## ordered Cd₀.₂₅Zn₀.₇₅S (Amm2)
GGA-PBEsol results
static dielectric constant ε0: 9.4

## NbMoSi4C6 (P3m1)
LAK results
electronic density of states near the Fermi level (within about 0.4 eV): 0.265 states/eV per atom
spin polarization around the Fermi energy: 2.32 %
maximum atom-resolved spin moment: 0.528 Bohr magnetons

## HfZr₂S₃Se₃ (P3m1)
GW (G0W0@PBEsol) results
calculated minimum direct band gap: 2.176 eV

## Ag₃O (P3̄1m)
MACE-MPA-0 (machine-learned potential) results
volume: 15.8 A^3/atom
experimental value: volume = 15.16 Å³/atom (diffraction)

## Hg₃SSeTe (Imm2)
r²SCAN results
minimum optical phonon frequency ω_min at the Γ point (imaginary modes negative): 11.84 cm-1

## MnPd₅ (P6̄2m), +6.75% shear strain between [1-100] and [11-20]
TM results
remark: not the ground state
magnetic moment per atom: 0.83 Bohr magnetons per atom

## TaW4N5 (Amm2)
r²SCAN+SOC results
formation energy per atom: -0.37 eV per atom

## YPd₂Al₃ (P6/mmm), +3% biaxial strain in the (10-10) plane, other dimensions held
r²SCAN results
remark: without LO-TO splitting
highest optical phonon frequency at Γ: 421 cm-1

## CrGa₂Se₄ (P3̄m1)
LDA+U results
electronic density of states near the Fermi level (within about 0.2 eV): 0.343 states/eV per atom
spin polarization around the Fermi energy: 70.73 %
maximum atom-resolved spin moment: 3.729 Bohr magnetons

## alpha-B (R3̄m), +0.75% uniaxial strain along [11-20]
HSE results
calculated Eg: 2.17 eV
experimental value: unstrained B (β-rhombohedral, R-3m): band gap = 1.5 eV (approximate)

## SnPS3 (R-3), -3% uniaxial strain along [11-20], other dimensions held
DD-r²SCANH results
calculated Eg: 2.22 eV

## RuAsP (Pmn21)
revPBE0 results
calculated Eg: 1.74 eV
experimental value: RuAsP (phase not stated): optical gap = 0.8 eV (298 K, approximate, sintered powder, diffuse reflectance)

## W3NbC4 (Cmm2)
PET-MAD-S 1.6 (machine-learned potential) results
remark: without LO-TO splitting
highest optical phonon frequency at Γ: 630 cm-1

## AgCd₂InS₄ (I4̄2m), -4.5% biaxial strain in the (001) plane, other dimensions held
PET-OMat-S (machine-learned potential) results
E_strained − E_unstrained: 40.59 meV per atom
average in-plane normal stress (+ tensile, − compressive): -6.238 GPa

## Pb₅Ge₂S₅Se₂ (R3m)
SCAN+rVV10 results
calculated Eg: 0.59 eV

## Ba₂Sr₂Zn (P4/mmm)
PET-OMat-S (machine-learned potential) results
bulk modulus K: 13 GPa

## B11 TiAu (P4/nmm)
r²SCAN results
electronic density of states near the Fermi level (within about 0.2 eV): 0.503 states/eV per atom
average electron speed at the Fermi level: 4.439 10⁵ m/s

## AlGeTe₂ (R3̄m), on the lattice of InGeTe2
GGA-PBEsol results
remark: without LO-TO splitting
highest optical phonon frequency at Γ: 206 cm-1

## Na₃Hg₂In₃Te₈ (P4̄)
AM05 results
remark: doubtful: it includes the strain energy of another functional's geometry
formation energy per atom: -0.47 eV per atom

## ordered WVSi₁.₅Ge₀.₅ (Pm)
r²SCAN results
average V-site bond length (12 nearest neighbors): 2.744 Å

## half-Heusler HfPdSn, at 0.5 GPa
r²SCANh results
calculated Eg: 0.82 eV

## MgRh₅ (R32), +2.4% biaxial strain in the (0001) plane
PET-OMat-S (machine-learned potential) results
remark: without LO-TO splitting
highest optical phonon frequency at Γ: 316 cm-1

## W2Nb (Cmcm)
GGA-PBEsol results
minimum optical phonon frequency ω_min at the Γ point (imaginary modes negative): 123.9 cm-1

## MgGa₂SeS₂Te (P1)
GGA-PBEsol results
formation energy per atom: -0.75 eV per atom